[r²SCAN+D4] Mo2CCl2 (space group P-3m1): minimum splitting between the top two valence bands near the VBM = 2.51 eV, lowest hole effective mass in any crystal direction = 1.83 m0, splitting between the top two valence bands at the VBM = 2.95 eV, hole effective mass averaged in the layer plane = 1.83 m0
[r²SCAN+U] La2CuFeO6 (space group I4/m): minimum splitting between the top two valence bands near the VBM = 0.02 eV, lowest hole effective mass in any crystal direction = 0.28 m0, hole effective mass in the heaviest direction = 0.99 m0, splitting between the top two valence bands at the VBM = 0.09 eV
[r²SCAN+D4] Hg4As2BrCl (space group Pmma): minimum splitting between the top two valence bands near the VBM = 0.00 eV, lowest hole effective mass in any crystal direction = 0.16 m0, hole effective mass in the heaviest direction = 7.88 m0, splitting between the top two valence bands at the VBM = 0.18 eV, larger of the average electron and hole effective masses = 0.44 m0
[r²SCAN+D4] β-copper(I) iodide (space group P-3m1): minimum splitting between the top two valence bands near the VBM = 0.00 eV, lowest hole effective mass in any crystal direction = 2.00 m0, hole effective mass in the heaviest direction = 3.34 m0, splitting between the top two valence bands at the VBM = 0.00 eV, avg. intralayer electron eff. mass = 0.31 m0; vs experiment: CuI (γ, F-43m): hole mass = 1.4 m_e
[r²SCAN+D4] Cu4SBr2 (space group P21): minimum splitting between the top two valence bands near the VBM = 0.00 eV, lowest hole effective mass in any crystal direction = 1.46 m0, hole effective mass in the heaviest direction = 5.93 m0, splitting between the top two valence bands at the VBM = 0.12 eV, avg. intralayer electron eff. mass = 0.31 m0
[r²SCAN+D4] bismuth bromide (BiBr3) (space group Cmcm): minimum splitting between the top two valence bands near the VBM = 0.04 eV, lowest hole effective mass in any crystal direction = 0.77 m0, hole effective mass in the heaviest direction = 4.37 m0, splitting between the top two valence bands at the VBM = 0.15 eV, avg. intralayer electron eff. mass = 0.34 m0
[r²SCAN+U] La2FeRhO6 (space group R-3): minimum splitting between the top two valence bands near the VBM = 0.07 eV, lowest hole effective mass in any crystal direction = 2.35 m0, hole effective mass in the heaviest direction = 2.73 m0, splitting between the top two valence bands at the VBM = 0.18 eV
[r²SCAN+D4] stibnite (antimony trisulfide): minimum splitting between the top two valence bands near the VBM = 0.00 eV, lowest hole effective mass in any crystal direction = 0.82 m0, hole effective mass in the heaviest direction = 1.87 m0, splitting between the top two valence bands at the VBM = 0.17 eV, splitting between the spin-up and spin-down conduction band minima = 0.00 eV, splitting between the spin-up and spin-down valence band maxima = 0.00 eV
[r²SCAN+U+rVV10] Cs2MnVBr6 (space group Fm-3m): minimum splitting between the top two valence bands near the VBM = 0.00 eV, lowest hole effective mass in any crystal direction = 4.03 m0, hole effective mass in the heaviest direction = 4.03 m0, splitting between the top two valence bands at the VBM = 0.00 eV
[r²SCAN+D4] HgAsO3 (space group P-31m): minimum splitting between the top two valence bands near the VBM = 0.77 eV, lowest hole effective mass in any crystal direction = 0.37 m0, hole effective mass in the heaviest direction = 1.90 m0, splitting between the top two valence bands at the VBM = 0.95 eV
[r²SCAN+D4] HfAsI (space group Pmmn): minimum splitting between the top two valence bands near the VBM = 0.01 eV, lowest hole effective mass in any crystal direction = 0.12 m0, hole effective mass in the heaviest direction = 0.77 m0, splitting between the top two valence bands at the VBM = 0.05 eV, hole effective mass averaged in the layer plane = 0.18 m0
[r²SCAN+D4] Li2BiO2(OH) (space group P2_1/m): minimum splitting between the top two valence bands near the VBM = 0.29 eV, lowest hole effective mass in any crystal direction = 0.32 m0, splitting between the top two valence bands at the VBM = 0.33 eV, hole effective mass averaged in the layer plane = 0.46 m0
[r²SCAN+D4] GeTe3I2 (space group P-3m1): minimum splitting between the top two valence bands near the VBM = 0.39 eV, lowest hole effective mass in any crystal direction = 0.54 m0, hole effective mass in the heaviest direction = 10.12 m0, splitting between the top two valence bands at the VBM = 0.57 eV, avg. intralayer electron eff. mass = 0.14 m0
[r²SCAN+D4] BiCdO2Cl (space group P2_1/m): minimum splitting between the top two valence bands near the VBM = 0.23 eV, lowest hole effective mass in any crystal direction = 1.81 m0, hole effective mass in the heaviest direction = 6.22 m0, splitting between the top two valence bands at the VBM = 0.54 eV
[r²SCAN+D4] 3R-Lu2CCl2: minimum splitting between the top two valence bands near the VBM = 0.00 eV, lowest hole effective mass in any crystal direction = 1.66 m0, splitting between the top two valence bands at the VBM = 0.00 eV, avg. intralayer electron eff. mass = 0.35 m0
[r²SCAN+D4] 2H-WSe2 (space group P63/mmc): minimum splitting between the top two valence bands near the VBM = 0.42 eV, lowest hole effective mass in any crystal direction = 0.80 m0, hole effective mass in the heaviest direction = 0.94 m0, splitting between the top two valence bands at the VBM = 1.01 eV, avg. intralayer electron eff. mass = 0.55 m0; vs experiment: WSe2 (monolayer, P63/mmc): hole mass = 0.45 m_e (monolayer, temperature dependence of Shubnikov-de Haas oscillation amplitude)
[r²SCAN+D4] AlGeTe (space group R-3m): minimum splitting between the top two valence bands near the VBM = 0.38 eV, lowest hole effective mass in any crystal direction = 0.15 m0, hole effective mass in the heaviest direction = 1.11 m0, splitting between the top two valence bands at the VBM = 0.48 eV, larger of the average electron and hole effective masses = 0.36 m0, electron–hole directional contrast = 64.3
[r²SCAN+D4] antimony sulfobromide (SbSBr) (space group Pmmn): minimum splitting between the top two valence bands near the VBM = 0.20 eV, lowest hole effective mass in any crystal direction = 0.07 m0, hole effective mass in the heaviest direction = 2.56 m0, splitting between the top two valence bands at the VBM = 0.42 eV, hole effective mass averaged in the layer plane = 0.13 m0
[r²SCAN+D4] CuSiSe2Br (space group Pmn2_1): minimum splitting between the top two valence bands near the VBM = 0.81 eV, lowest hole effective mass in any crystal direction = 0.23 m0, splitting between the top two valence bands at the VBM = 0.91 eV, in-plane hole effective mass anisotropy (max/min) = 4.4, minimum in-plane hole mass mh* = 0.23 m0
[r²SCAN+U] In3Cr5O12 (space group I2_13): minimum splitting between the top two valence bands near the VBM = 0.00 eV, lowest hole effective mass in any crystal direction = 24.36 m0, hole effective mass in the heaviest direction = 24.36 m0, splitting between the top two valence bands at the VBM = 0.04 eV, splitting between the spin-up and spin-down conduction band minima = 0.16 eV, splitting between the spin-up and spin-down valence band maxima = 1.16 eV
[r²SCAN+D4] Sc2O2ICl (space group P4mm): minimum splitting between the top two valence bands near the VBM = 1.67 eV, lowest hole effective mass in any crystal direction = 0.39 m0, splitting between the top two valence bands at the VBM = 1.81 eV, hole effective mass averaged in the layer plane = 0.39 m0
[r²SCAN+D4] AlSi3C3N (space group C222_1): minimum splitting between the top two valence bands near the VBM = 0.01 eV, lowest hole effective mass in any crystal direction = 0.67 m0, hole effective mass in the heaviest direction = 1.03 m0, splitting between the top two valence bands at the VBM = 0.06 eV
[r²SCAN+D4] CuHgSCl (space group Pmma): minimum splitting between the top two valence bands near the VBM = 0.00 eV, lowest hole effective mass in any crystal direction = 0.42 m0, hole effective mass in the heaviest direction = 16.67 m0, splitting between the top two valence bands at the VBM = 0.05 eV, avg. intralayer electron eff. mass = 0.42 m0
[r²SCAN+D4] ordered GaI0.5Br0.5 (space group P-1): minimum splitting between the top two valence bands near the VBM = 1.80 eV, lowest hole effective mass in any crystal direction = 0.08 m0, hole effective mass in the heaviest direction = 2.27 m0, splitting between the top two valence bands at the VBM = 1.90 eV, hole effective mass averaged in the layer plane = 0.15 m0, splitting between the spin-up and spin-down conduction band minima = 0.00 eV